DFT results

| Formula | Symmetry | Case | experimental value | Theory | Remark | Result |
|---|---|---|---|---|---|---|
| TiSn5O12 | P-421m | - | - | HSE06 hybrid DFT | - | calculated VBM–CBM gap 2.8 eV |
| trigermanium tetranitride | P31c | - | density = 5.25 g/cm³ (α) | r2SCAN meta-GGA | - | mass per unit volume 5.24 g cm⁻³; signed distance to the hull of all other phases (positive above) -155 meV per atom; cohesive energy (E$_{coh}$) 4.56 eV/atom |
| NaMn2Te3 | P63/mmc | - | - | r2SCAN meta-GGA | the magnetic order is undecided | net magnetization 1.5 μB per atom |
| CuAsTeSe | Pnma | (001) slab | - | r2SCAN+rVV10 | - | ionization energy 4.9 eV |
| ordered ZnHf$_{0.5}$Ti$_{0.5}$N$_{2}$ | Pmn2$_{1}$ | - | - | DD-RSH-CAM with spin-orbit coupling | - | calculated energy by which the lowest direct gap exceeds the band gap with the DD-RSH-CAM functional 0.15 eV |
| tetragonal Ti3TcZn | I4mm, no. 107 | spin-orbit: if heavy | - | r2SCAN with the coupling to phonons | - | γ (r2SCAN, with SOC correction if any) 16.47 mJ/(mol K²) |
| Al$_{2}$WO$_{6}$ | P4$_{2}$/mnm | (110) slab | - | r2SCAN meta-GGA | - | ionization energy 7.8 eV |
| KCuThS$_{3}$ | Cmcm | - | - | r2SCAN+rVV10 | - | mean atomic volume 24 A^3/atom |
| LiSn$_{4}$ | P$\bar{6}$m2 | - | - | r2SCAN meta-GGA | - | formation energy per atom 0.0 eV/atom |
| Ag$_{3}$Cu$_{3}$P$_{2}$S$_{8}$ | P1 | - | Ag1.5Cu1.5PS4 (alloy, Pmn21): band gap = 2.37 eV (diffuse reflectance) | HSE06 hybrid DFT | - | calculated minimum direct band gap 2.50 eV |
| CaNi2Si2 | I4/mmm | - | - | r2SCAN+rVV10 | - | formation energy per atom -0.7 eV/atom |
| Li$_{2}$Y$_{2}$MgHfZr$_{3}$N$_{8}$ | P3m1 | - | - | DFT (PBEsol) | - | elastic shear modulus 137 GPa; Young modulus 329 GPa |
| Ga$_{2}$GeO$_{5}$ | P2/m | - | - | r2SCAN meta-GGA | - | net magnetization 0.0 μB per atom |
| Ag$_{2}$BiNi$_{3}$O$_{8}$ | P4$_{3}$32 | - | - | r2SCAN+U | - | net magnetization 0.2 μB per atom |
| Zr7TaN8 | Fm-3m | - | - | r2SCAN meta-GGA | - | formation energy per atom -1.8 eV/atom |
| MnAg$_{3}$ | Cmmm | (201) slab | - | r2SCAN meta-GGA | - | workfunction 4.4 eV |
| gallium monophosphide | - | carriers: holes | - | PBEsol, with HSE06's band energies | - | mobility of holes along the most favourable axis, computed using full matrix elements 260 cm2/V·s; p-type weighted mobility μ$_{p}$(m$_{d}$*/m$_{0}$)^(3/2) 210 cm2/V·s; hole momentum relaxation time 72 fs; thermopower magnitude at a hole density of 10¹⁸ cm⁻³ from the same model 430 μV/K; acoustic-phonon share of the inverse hole mobility 1/μ$_{h}$ (nearest 5%) 30 %; HSE06 valence-band density-of-states mass 0.87 mₑ |
| CaNd$_{2}$NS$_{2}$ | P$\bar{3}$m1 | - | - | r2SCAN, from the optical spectrum | - | Drude plasma energy ħω_p 3.38 eV |
| K2Pt2Ge | Immm | - | - | phonons alone in r2SCAN, at 300 K | - | r2SCAN electron mean free path at 300 K 6.6 nm |
| TaVNiB$_{2}$ | Imm2 | (114) slab, spin-unpolarized | - | r2SCAN meta-GGA | - | γ$_{surf}$ 3.5 J/m² |
| CdZn$_{2}$Ge$_{3}$As$_{2}$P$_{4}$ | I$\bar{4}$2d | - | - | r2SCAN meta-GGA | - | calculated VBM–CBM gap 1.1 eV |
| La$_{8}$LuAgSi$_{6}$O$_{26}$ | P3 | - | - | r2SCAN meta-GGA | - | mean atomic volume 14 A^3/atom |
| YSiO | R$\bar{3}$m | temperature: 300 | - | Boltzmann equation in PET-MAD, on a structure that the potential relaxed and DFT didn't | - | MLIP-BTE fraction of phonon thermal conductivity arising from intermode tunneling at 300 K 1.35 %; τ$_{4ph}$⁻¹/τ$_{tot}$⁻¹ for heat-carrying phonons at T = 300 K (machine-learned potential, Boltzmann equation) 4.7 %; mean free path above which phonons carry half of the heat at 300 K (Boltzmann transport, machine-learned potential) 25.1 nm; κ$_{ph}$(300 K) along a from Boltzmann transport with a machine-learned force field 13.13 W m-1 K-1; lattice contribution to the thermal conductivity along b at 300 K (Boltzmann transport, ML interatomic potential) 13.13 W m-1 K-1; MLIP-based BTE lattice thermal conductivity along c at 300 K 4.43 W m-1 K-1 |
| Au3In2Ga | Cmcm | - | - | the Boltzmann equation for a metal (r2SCAN, scaled by Ziman's formula, with PBEsol's spin-orbit correction) | - | phonon-limited resistivity at 77 K from the Ziman formula (r2SCAN, including any spin-orbit correction) 4.07 μΩ cm |